Simulation summary

DFT-PBEsol gives CdSe [Fm-3m] a density of states within about 0.2 eV of the Fermi level of 0.312 states/eV per atom and a mean Fermi velocity of 4.260 10⁵ m/s.
As measured, H4NF (P63mc) has a = 4.436, c = 7.158 Å (diffraction) and a density of 1 g/cm³ (solid, 298 K). DFT-PBEsol gives wurtzite H4NF a lattice constant a of 4.399 Å, a lattice constant c of 7.146 Å, a density of 1.027 g/cm³ and a mean distance to the nearest neighbour of 1.153 Å.
MACE-MPA-0 (machine-learned potential) gives tetragonal CoFePdNi5 [P4/mmm, tetragonal] a shear modulus (Hill average) of 99.94 GPa, a Young's modulus (Hill average) of 258.2 GPa, an elastic constant C11 of 295.5 GPa, an elastic constant C12 of 163.5 GPa, an elastic constant C13 of 160.3 GPa and an elastic constant C33 of 298.3 GPa.
DFT (LDA) predicts that cubic Co2BeGa [Fm-3m, cubic] (keeping the Co2MnGa lattice) (remark: doubtful) has a density of states within about 0.2 eV of the Fermi level of 0.595 states/eV per atom.
WC predicts that L12 LuAl3 [Pm-3m, cubic] (+1% biaxial strain parallel to (001)) has a density of states within about 0.2 eV of the Fermi level of 0.342 states/eV per atom.
Experimentally, PbSnO3 (Fd-3m) has a band gap of 2.8 eV (powder, UV-vis diffuse reflectance). hybrid DFT (HSE06) predicts that cubic perovskite lead metastannate [Pm-3m, cubic] has a calculated band gap of 3.09 eV.
HSE06@PBE predicts that monoclinic AlGaN2 [C2/m, monoclinic] has a calculated band gap of 2.63 eV.
PET-OMAD-S (machine-learned potential) predicts that CuGaSTe [I212121] has an energy of formation of -0.37 eV per atom.
As measured, GaN (P63mc) has a volume of 11.52 Å³/atom (diffraction). DFT-PBEsol predicts that zinc-blende GaN [F-43m] has a volume of 11.4 Å³ per atom.
AM05 predicts that L12 Fe3Au has a density of states within about 0.2 eV of the Fermi level of 0.971 states/eV per atom, a mean Fermi velocity of 3.600 10⁵ m/s, a spin polarisation near the Fermi level of -67.51 %, a largest spin moment on one atom of 2.585 μB, a shear modulus (Hill average) of 71.71 GPa and a Young's modulus (Hill average) of 190.6 GPa.
PBE+SOC gives tetragonal K2HgO2 [I4/mmm, tetragonal] (uniaxially strained by +1% along [110], zero transverse strain) an energy relative to the unstrained cell of 0.429 meV/atom and a uniaxial stress, positive in tension of 0.598 GPa.
DFT-PBE predicts that a nanosheet of HfMoZr2Te8 has an energy of formation of -0.62 eV per atom.
DFT (LDA) predicts that tetragonal ZrHfO4 [P-4m2, tetragonal] has an energy of formation of -3.90 eV per atom.
DFT-PBEsol gives trigonal Cd3SSeTe [P3m1, trigonal] (+3% biaxial strain parallel to (0001)) a lowest optical phonon at the zone centre (negative if imaginary) of 31.09 cm⁻¹.
DFT (r2SCAN) predicts that trigonal Cd4SeTe3 [P3m1, trigonal] (+1% biaxial strain parallel to (0001)) has a hole mass (harmonic mean over directions) of 0.236 m_e, an energy relative to the unstrained cell of 1.183 meV/atom and a mean in-plane stress, positive in tension of 0.700 GPa.
DFT-PBEsol gives WC-type vanadium(III) nitride [P-6m2, hexagonal] (+2% axial strain in the [1-100] direction) (remark: without LO-TO splitting) a top optical phonon of 602 cm⁻¹.
DFT-PBEsol predicts that trigonal EuSnN2 [P3m1, trigonal] (+1.6% biaxial strain parallel to (0001)) has a mean Fermi velocity of 0.892 10⁵ m/s and a largest spin moment on one atom of 6.437 μB.
DFT-PBE predicts that ZrTaC2 [Pmmm] has a density of 9.621 g/cm³, a mean distance to the nearest neighbour of 2.263 Å, a lattice constant a of 3.091 Å, a lattice constant b of 3.304 Å, a lattice constant c of 5.004 Å and a mean distance from the C site to its 4 nearest neighbours of 2.263 Å.
GFN1-xTB (tight binding) predicts that rhombohedral TaSi5C6 [R3, rhombohedral] has a density of states within about 0.4 eV of the Fermi level of 0.345 states/eV per atom.
PBE+D3(BJ) gives rhombohedral BiSbSeTe2 [R3m, rhombohedral] (+1.5% biaxial strain parallel to (0001)) a lowest optical phonon at the zone centre (negative if imaginary) of 44.85 cm⁻¹.
Experimentally, MnPd2 (Pnma) has an ordered moment of 4 μB (orthorhombic, powder, for Mn, sample with 32 at% Mn, neutron diffraction). LAK predicts that orthorhombic MnPd2 [Pnma, orthorhombic] has a density of states within about 0.4 eV of the Fermi level of 0.343 states/eV per atom and a largest spin moment on one atom of 4.121 μB.
PBEsol+D3(BJ) gives rhombohedral In2PSb [R3m, rhombohedral] (under an applied pressure of 2 GPa) a density of states within about 0.2 eV of the Fermi level of 0.044 states/eV per atom.
DFT-PBE gives RhIrAl2 [P4/mmm] a density of states within about 0.2 eV of the Fermi level of 0.273 states/eV per atom, a mean Fermi velocity of 4.498 10⁵ m/s, a shear modulus (Hill average) of 96.14 GPa, a Young's modulus (Hill average) of 250.7 GPa, an elastic constant C11 of 310.4 GPa and an elastic constant C12 of 161.5 GPa.
DFT-PBE gives Al2AsSb [R3m] a volume of 26.7 Å³ per atom.
MACE-MPA-0 (machine-learned potential) gives monoclinic ZrAl5C6 [C2/m, monoclinic] (remark: without LO-TO splitting) a top optical phonon of 648 cm⁻¹.
DFT-PBE gives hexagonal niobium monophosphide [P63/mmc, hexagonal] (remark: doubtful) a mean Fermi velocity of 2.818 10⁵ m/s.
DFT (LDA) gives L12 Ni3Pt [Pm-3m, cubic] (remark: doubtful) a mean Fermi velocity of 2.399 10⁵ m/s.
rev-vdW-DF2 predicts that MoPtS4 [P2/m] has a volume of 18.6 Å³ per atom.
DFT (r2SCAN) predicts that orthorhombic In2GaP3 [Imm2, orthorhombic] has a calculated band gap of 1.28 eV.
PBE+D3(BJ) predicts that orthorhombic copper(I) gallium oxide [Cmmm, orthorhombic] (starting from Cmmm polymorph 1) has an energy of formation of -1.10 eV per atom.
As measured, unstrained AgCl (Fm-3m) has a static permittivity of 12.3 (at 2 MHz). DFT-PBE predicts that rock-salt silver monochloride [Fm-3m, cubic] (-0.8% axial strain in the [001] direction) has a static permittivity of 15.3.
Experiment gives unstrained KCrSe2 (R-3m) a = 3.806, c = 22.222 Å (295 K, powder X-ray diffraction). DFT-PBE gives rhombohedral KCrSe2 [R-3m, rhombohedral] (+1% biaxial strain parallel to (0001)) a lattice constant a of 3.898 Å, a lattice constant c of 22.09 Å, a density of 4.267 g/cm³, a mean distance to the nearest neighbour of 2.770 Å, a shortest distance from Se to its first shell of neighbours of 2.601 Å and a longest distance from Se to its first shell of neighbours of 2.601 Å.